{"formula": "V4B6O15", "sg": "R3, No. 146", "xc": "r2SCAN meta-GGA", "magnetization M [Bohr magnetons per atom]": 0.16}
{"formula": "orthorhombic perovskite LaInO3", "case": "biaxial ε_∥ = +2%, (001) plane", "xc": "DFT (PBE)", "computed minimum vertical band gap [eV]": 2.566}
{"formula": "PtGe", "sg": "P6_3/mmc, No. 194", "xc": "DFT-LDA", "density of states N(E) averaged over approximately E_F ± 0.2 eV [states/eV per atom]": 0.456, "avg. Fermi velocity v_F [10⁵ m/s]": 7.436}
{"formula": "CdZnS2", "sg": "P-6m2", "xc": "DFT-LDA", "computed bandgap [eV]": 0.40}
{"formula": "ordered Hf0.25Ti0.75Si", "sg": "Pm, No. 6", "case": "biaxial ε_∥ = -2%, (001) plane", "xc": "DFT (PBEsol)", "cell volume per atom [Å3/atom]": 14.8}
{"formula": "PtCuAl3", "sg": "P3m1, No. 156", "case": "biaxial ε_∥ = -1%, (0001) plane", "xc": "EAM (force field)", "remark": "doubtful: it relaxed to a cell whose proportions differ from the given one's by over 8%", "cell volume per atom [Å3/atom]": 15.6}
{"formula": "TaMo2N3", "sg": "P-6m2", "case": "+2% uniaxial strain along [0001]", "xc": "DFT (PBEsol)", "density of states N(E) averaged over approximately E_F ± 0.4 eV [states/eV per atom]": 0.410, "longitudinal stress in uniaxial tension (+) or compression (−) [GPa]": 13.53}
{"formula": "NbRu2Al", "sg": "Fm-3m", "case": "at 3 GPa", "xc": "PET-OMat-S (machine-learned potential)", "cell volume per atom [Å3/atom]": 14.7, "experiment": "NbRu2Al (Fm-3m) at ambient pressure: volume = 14.43 Å³/atom (diffraction)"}
{"formula": "Nb6CN2", "sg": "P-3m1, No. 164", "xc": "r2SCAN meta-GGA", "remark": "doubtful: the average over energy may be far from the value at the Fermi level itself, and can even change the other way", "density of states N(E) averaged over approximately E_F ± 0.2 eV [states/eV per atom]": 0.414}
{"formula": "MgB2C2", "sg": "P-3m1, No. 164", "xc": "revPBE", "enthalpy of formation [eV atom⁻¹]": 0.00}
{"formula": "Ru2Co2PdNi3", "sg": "Pmm2, No. 25", "case": "at the lattice parameters of Fe2Co2PdNi3", "xc": "DFT (PBEsol)", "computed bandgap [eV]": 0.00}
{"formula": "Al3Zn", "sg": "Pm-3m, No. 221", "xc": "AM05", "density of states N(E) averaged over approximately E_F ± 0.2 eV [states/eV per atom]": 0.354, "avg. Fermi velocity v_F [10⁵ m/s]": 14.59}
{"formula": "BaI2", "sg": "Pnma", "xc": "DFT (PBE)", "computed minimum vertical band gap [eV]": 3.248}
{"formula": "ZrTi2N3", "sg": "Immm, No. 71", "xc": "DFT (PBEsol)", "cell parameter a [Å]": 3.059, "lattice parameter b [Å]": 4.350, "c-axis length [Å]": 9.197, "mass density [g/cc]": 6.214, "average nearest-neighbor distance [Å]": 2.120}
{"formula": "Sc4InB2N7", "sg": "Cm, No. 8", "case": "biaxial ε_∥ = +0.5%, (001) plane", "xc": "BLYP", "computed minimum vertical band gap [eV]": 1.014}
{"formula": "ordered W0.5Mo0.5S2", "sg": "R3m, No. 160", "case": "+2% strain applied along the [11-20] axis", "xc": "GFN1-xTB (tight binding)", "remark": "doubtful: it relaxed to a cell whose proportions differ from the given one's by over 8%", "computed bandgap [eV]": 0.80, "experiment": "W0.5Mo0.5S2 (R3m): band gap = 2.2 eV (nanostructure, 1 layer, 295 K, scanning tunnelling spectroscopy)"}